Simulation summary

With r2SCAN, we obtain for CuKP (P63/mmc) an E_form of -0.32 eV atom⁻¹.
With r2SCAN, we obtain for Si4Ge3C (P-43m) a V/N of 18.0 Å³ per atom.
With PET-OMAD-S (machine-learned potential), we obtain for ordered MgAgSb0.25As0.75 (P-43m) (remark: doubtful: the cell and its end members may not have kept one structure) a formation energy referenced to the F-43m phases of MgAgSb and MgAgAs of 7.520 meV per atom.
Calculations on antifluorite Be2C ([111] axis strained uniaxially by +0.8%) with PBEsol+D3(BJ) yield a calculated lowest direct band-gap energy E_dir of 4.054 eV.
Calculations on Li2O (Fm-3m) with PBEsol yield a V/N of 8.0 Å³ per atom. As measured, it has a volume of 8.23 Å³/atom (diffraction).
With PBEsol, we obtain for Ga4As3P (P-43m) a hole effective mass m_h* harmonically averaged over directions of 0.106 m_e, an isotropic shear modulus μ (Hill approximation) of 45.53 GPa, an E_VRH of 113.1 GPa, a highest phonon frequency at q = 0 for the cell used in the calculation of 336.5 cm^-1, a formation energy referenced to the F-43m phases of GaAs and GaP of 6.051 meV per atom and a ν_H of 0.242.
With PBEsol, we obtain for NbC (P63/mmc) (keeping the NbN lattice) an incompressibility of 382 GPa. Experiment gives unstrained NbC (Fm-3m) a bulk modulus of 300 GPa (ultrasonic).
Calculations on BiMg4Ba2As3 (Cm) with LDA yield a hole effective mass m_h* harmonically averaged over directions of 0.210 m_e and a formation energy referenced to the P-3m1 phases of BaMg2Bi2 and BaMg2As2 of 22.25 meV per atom.
With PBEsol, we obtain for ZnNaAs (P4/nmm) (-0.75% equibiaxial strain in (001)) (remark: without LO-TO splitting) a highest phonon wavenumber at q = 0 (without LO–TO splitting) of 228 cm^-1.
With LDA, we obtain for body-centered cubic Na (relaxed from bcc) a ν_H of 0.347. Measurements on Na (Im-3m) find a Poisson's ratio of 0.315.
Calculations on InTi3N4 (Pm-3m) with GFN1-xTB (tight binding) yield an elastic-constant Debye temperature T_D of 683.4 K.
With PBE, we obtain for rock-salt LiCl (Fm-3m) (under 2.5 GPa pressure) a ν_H of 0.244, a v_L (polycrystal) of 5.903 km s⁻¹, a v_t (polycrystal) of 3.434 km s⁻¹ and an elastic-constant Debye temperature T_D of 450.6 K. When LiCl (Fm-3m) at ambient pressure is measured, the transverse speed of sound is 3.058 km/s (298 K) and the Debye temperature is 422 K. When LiCl (rock salt, Fm-3m) at ambient pressure is measured, the Poisson's ratio is 0.217 (300 K, Hill average of measured single-crystal constants, ultrasonic pulse) and the longitudinal speed of sound is 5.17 km/s (300 K, Hill average of measured single-crystal constants, ultrasonic pulse).
With PET-OMAD-S (machine-learned potential), we obtain for Pb2BaAs2 (P-3m1) a min. optical phonon freq. at Γ (imag. as negative) of 52.20 cm^-1.
Calculations on CaSe (P63/mmc) with PET-OMAD-S (machine-learned potential) (remark: without LO-TO splitting) yield a highest phonon wavenumber at q = 0 (without LO–TO splitting) of 208 cm^-1. Experimentally, CaSe (Fm-3m) has a highest zone-centre phonon of 168 cm⁻¹ (single crystal, infrared reflection).
Calculations on AuIn2 (Fm-3m) with LDA+SOC yield a calculated band gap E_g of 0.00 eV. Measurements on AuIn2 (Fm-3m) find a band gap of 0 eV (a metal, no gap).
With PBE, we obtain for RbKCl2 (P4/mmm) a calculated band gap E_g of 4.90 eV.
With PBE0@PBE, we obtain for MgSr3O4 (Pm-3m) a calculated band gap E_g of 4.38 eV.
Calculations on NbTaRuC (P-6m2) with PET-MAD-S 1.6 (machine-learned potential) yield an isotropic shear modulus μ (Hill approximation) of 79.41 GPa, an E_VRH of 214.7 GPa, an elastic tensor component C11 of 387.6 GPa, an elastic tensor component C12 of 122.2 GPa, an elastic tensor component C13 of 183.0 GPa and an elastic tensor component C33 of 450.2 GPa.
Calculations on chalcopyrite-type LiPN2 with PBEsol+D3 yield a hole effective mass m_h* harmonically averaged over directions of 1.211 m_e.
Calculations on BaLiF3 (Pm-3m) (under 8 GPa pressure) with PET-OMat-S (machine-learned potential) yield a direction-averaged lattice contribution to the thermal conductivity at 300 K of 4.436 W/mK and an average κ_L at 300 K (isotopically pure) of 4.463 W/mK.
Calculations on CuCaSb (P63/mmc) with r2SCAN yield a V/N of 23.4 Å³ per atom. Measurements on CuCaSb (P63/mmc) find a volume of 23.29 Å³/atom (diffraction).
Calculations on NaNCO (R3m) (-1.5% equibiaxial strain in (0001)) with mBJ yield a hole effective mass m_h* harmonically averaged over directions of 3.016 m_e.
With optB86b-vdW, we obtain for A15 V3Ge a DOS near E_F (about ±0.2 eV) of 1.476 states/eV per atom.
With LDA, we obtain for rhombohedral Sb (under 2 GPa pressure) a calculated band gap E_g of 0.00 eV. In the lab, Sb (amorphous) at ambient pressure shows a band gap of 0.1 eV.